Calculated properties

Within rev-vdW-DF2, SnNaAs (R-3m, no. 166) is found to have a formation energy of -0.3 eV per atom. Ti3WZrC5 (R3m, no. 160) was studied in DFT-r2SCAN, where its formation energy equals -0.8 eV per atom. Be3Cd3Se2Te4 (Cm, no. 8) was studied in MACE-MPA-0 (machine-learned potential), where its formation energy equals -0.5 eV per atom. In2Co2Ir2FeMn (P-4m2, no. 115) was studied in PET-OMat-S (machine-learned potential), where its formation energy equals 0.0 eV per atom. Al3ReTi2Sc2 (I-4m2, no. 119) was studied in PET-OMat-S (machine-learned potential), where its formation energy equals -0.4 eV per atom. Pt2Te (P63/mmc) was studied in MS0, where its formation energy equals -0.3 eV per atom. GaRuMn2N (P4/mmm, no. 123) was studied in TPSS (remark: doubtful: it includes the strain energy of another functional's geometry), where its formation energy equals -0.2 eV per atom. Within SCAN+rVV10, Ba2BiCl (R-3m) is found to have a formation energy of -1.8 eV per atom. Within DFT-r2SCAN, AlSc2InN4 (P2/m) is found to have a formation energy of -1.3 eV per atom. Within DFT-r2SCAN, Pb2GeSe4 (P21/m) is found to have a formation energy of -0.5 eV per atom. Ga2Rh (Fm-3m, no. 225) was studied in DFT-PBEsol, where its formation energy equals -0.4 eV per atom. Fe3PdPt (I4mm, no. 107) was studied in MACE-MPA-0 (machine-learned potential), where its formation energy equals -0.1 eV per atom. CoIrFe4Ge2 (P-4m2, no. 115) was studied in DFT-HSE06 (remark: doubtful: it includes the strain energy of another functional's geometry), where its formation energy equals -0.2 eV per atom. Within DFT (LDA), Sn3Mg4 (Immm, no. 71) is found to have a formation energy of -0.1 eV per atom. GaNb2 (I4/mmm, no. 139) was studied in DFT-HSE06, where its formation energy equals -0.3 eV per atom. BiWTi2Zr4 (Amm2, no. 38) was studied in r2SCAN+SOC, where its formation energy equals 0.0 eV per atom. Within MS2, Ag2SrF8 (I422, no. 97) (remark: doubtful: it includes the strain energy of another functional's geometry) is found to have a formation energy of -1.8 eV per atom. Lu3SiN (Cmcm, no. 63) was studied in DFT-r2SCAN (remark: doubtful: it includes the strain energy of another functional's geometry), where its formation energy equals -1.1 eV per atom. Within r2SCAN+rVV10, NbAuS3 (P21/m, no. 11) (remark: doubtful: it includes the strain energy of another functional's geometry) is found to have a formation energy of -0.7 eV per atom. Within DFT-PBEsol, InPd3 (Fm-3m, no. 225) is found to have a formation energy of -0.4 eV per atom. Experimentally, InPd3 (I4/mmm) has a formation enthalpy of -212.6 kJ/mol (powder, 320 K, liquid-tin solution calorimetry). Within PBEsol+D3(BJ), Zn2Au2La (I4/mmm, no. 139) (remark: doubtful: it includes the strain energy of another functional's geometry) is found to have a formation energy of -0.5 eV per atom. Ti2ZrHfO8 (P422, no. 89) was studied in DFT-r2SCAN, where its formation energy equals -3.6 eV per atom. Within DFT-r2SCAN, LiTiRhSn (F-43m) is found to have a formation energy of -0.7 eV per atom. Within MACE-MPA-0 (machine-learned potential), ReCoAs2 (P63/mmc, no. 194) is found to have a formation energy of 0.0 eV per atom. Within BEEF-vdW, Rh6FeIr (P-3m1) (remark: doubtful: it includes the strain energy of another functional's geometry) is found to have a formation energy of 0.0 eV per atom. Within PET-OMat-S (machine-learned potential), Al6Ni5 (Immm, no. 71) is found to have a formation energy of -0.6 eV per atom. Bi2SbSe4 (Imma, no. 74) was studied in MS-PBEl (remark: doubtful: it includes the strain energy of another functional's geometry), where its formation energy equals -0.2 eV per atom. Within MS0, AlSBr (P3m1, no. 156) (remark: doubtful: it includes the strain energy of another functional's geometry) is found to have a formation energy of -1.2 eV per atom. Within DFT-HSE06, CrCs2OBr5 (I4mm, no. 107) (remark: doubtful: it includes the strain energy of another functional's geometry) is found to have a formation energy of -1.3 eV per atom. Within r2SCAN+D3(BJ), Ti3Hf3S2Se10 (Cm, no. 8) is found to have a formation energy of -1.5 eV per atom. rocksalt neptunium bismuthide was studied in DFT-r2SCAN, where its formation energy equals -0.5 eV per atom. Within DFT-HSE06, Ag3Ta5 (Cmm2, no. 35) is found to have a formation energy of 0.2 eV per atom.